Calculated properties

Task: estimate the EAM (force field) result for TiMoAl (F-43m).
Answer: V/N 21.4 Å³ per atom

Q: What does rev-vdW-DF2 give for Sc3InN4 (Pmmm)?
A: The V/N is 11.7 Å³ per atom.

Task: estimate the DFT (PBE) result for trigonal TaRu3N4 (P-3m1, trigonal).
Answer: V/N 10.9 Å³ per atom

Task: estimate the DFT (PBE) result for monoclinic CoPtGeSi (Pm, monoclinic) (biaxial ε∥ = -0.75%, (001) plane).
Answer: V/N 14.2 Å³ per atom

Task: estimate the PET-OMAD-S (machine-learned potential) result for orthorhombic ZrSi2O6 (C222, orthorhombic).
Answer: V/N 17.1 Å³ per atom

Q: What does DFT (PBEsol) give for cubic Ba2TiMoO6 (Fm-3m, cubic)?
A: The V/N is 12.8 Å³ per atom.

Q: What does r²SCAN+D3(BJ) give for tetragonal BST50 (P4/mmm, tetragonal) (+0.5% [001] uniaxial strain)?
A: The V/N is 12.3 Å³ per atom.

Task: estimate the PET-OMat-S (machine-learned potential) result for monoclinic ordered In0.5Al0.5N (Cm, monoclinic).
Answer: V/N 13.1 Å³ per atom

Q: What does PET-OMAD-S (machine-learned potential) give for modified-fluorite ruthenium(IV) oxide (at 3 GPa)?
A: The V/N is 9.2 Å³ per atom.
In experiments on RuO2 (P42/mnm) at ambient pressure, the volume is 10.46 Å³/atom (diffraction).

Task: estimate the SevenNet-l3i5+D3(BJ) (machine-learned potential) result for monoclinic Sc2GaAlO6 (Cm, monoclinic).
Answer: V/N 11.1 Å³ per atom

Task: estimate the PBEsol+D3 result for rhombohedral BiSbSe2Te (R3m, rhombohedral).
Answer: V/N 28.2 Å³ per atom

Task: estimate the SevenNet-0+D3(BJ) (machine-learned potential) result for rhombohedral Li2ZrWO6 (R3, rhombohedral) (biaxial ε∥ = -3%, (0001) plane).
Answer: V/N 10.6 Å³ per atom

Task: estimate the SevenNet-l3i5 (machine-learned potential) result for TaW3Si8 (Pmmm) (+1% biaxial strain in the (001) plane).
Answer: V/N 14.2 Å³ per atom

Q: What does DFT (PBE) give for monoclinic BaSb2 (P2_1/m, monoclinic) (+1.5% [010] uniaxial strain)?
A: The V/N is 36.6 Å³ per atom.

Task: estimate the DFT (PBEsol) result for TaNbC2 (P-3m1).
Answer: V/N 11.0 Å³ per atom

Q: What does PET-OMAD-S (machine-learned potential) give for monoclinic Au2PdIn3Sn6 (Cm, monoclinic) (biaxial ε∥ = -1.5%, (100) plane)?
A: The V/N is 24.5 Å³ per atom.

Q: What does GFN1-xTB (tight binding) give for rhombohedral Ga6AlP2As5 (R3m, rhombohedral) (+2% [0001] uniaxial strain)?
A: The V/N is 23.5 Å³ per atom.

Q: What does DFT (PBEsol) give for NiCu2Al3 (P4/mmm)?
A: The V/N is 12.5 Å³ per atom.

Q: What does GFN1-xTB (tight binding) give for orthorhombic ordered Si0.5Ge0.5 (Pmma, orthorhombic) (biaxial ε∥ = -2.4%, (100) plane)?
A: The V/N is 22.5 Å³ per atom.

Task: estimate the revTPSS result for 2H-silicon carbide.
Answer: V/N 10.3 Å³ per atom
In experiments on it, the volume is 10.34 Å³/atom (diffraction).

Q: What does DFT (PBE) give for hexagonal lanthanum(III) chloride (biaxial ε∥ = -0.8%, (0001) plane)?
A: The V/N is 27.0 Å³ per atom.

Task: estimate the DFT (PBE) result for ErS (Fm-3m) (remark: not the ground state).
Answer: V/N 21.6 Å³ per atom
Measurements on it find a volume of 20.15 Å³/atom (diffraction).

Task: estimate the CHGNet 0.3.0 (machine-learned potential) result for rocksalt neodymium monosulfide (+1.2% [001] uniaxial strain).
Answer: V/N 23.9 Å³ per atom
Experiment gives unstrained NdS (Fm-3m) a volume of 23.33 Å³/atom (diffraction).

Task: estimate the PET-OMat-S (machine-learned potential) result for rhombohedral Li6InAuS4 (R-3, rhombohedral).
Answer: V/N 19.0 Å³ per atom

Q: What does PET-OMAD-S (machine-learned potential) give for tetragonal InPS4 (I-4, tetragonal) (+3% [001] uniaxial strain)?
A: The V/N is 24.0 Å³ per atom.
As measured, unstrained InPS4 (I-4) has a volume of 23.87 Å³/atom (diffraction).

Task: estimate the DFT (PBE) result for WOsFeB2 (Pnnm).
Answer: V/N 10.4 Å³ per atom

Q: What does WC give for tetragonal TiTaC2 (P4/mmm, tetragonal) (+2% [100] uniaxial strain)?
A: The V/N is 10.6 Å³ per atom.

Task: estimate the DFT (PBEsol) result for rhombohedral GeSb2Se4 (R-3m, rhombohedral) (biaxial ε∥ = -0.75%, (0001) plane).
Answer: V/N 23.4 Å³ per atom

Task: estimate the DFT (r2SCAN) result for SbNb2PO10 (Pm).
Answer: V/N 13.8 Å³ per atom

Task: estimate the DFT (PBEsol) result for orthorhombic ordered Ta0.5Nb0.5N (Pmmn, orthorhombic).
Answer: V/N 10.4 Å³ per atom

Q: What does vdW-DF-cx give for rhombohedral AgTaS3 (R3c, rhombohedral)?
A: The V/N is 19.8 Å³ per atom.
When AgTaS3 (Cmc21) is measured, the volume is 18.39 Å³/atom (diffraction).

Q: What does DFT (PBE) give for hexagonal InAlO3 (P6_3/mmc, hexagonal)?
A: The V/N is 11.3 Å³ per atom.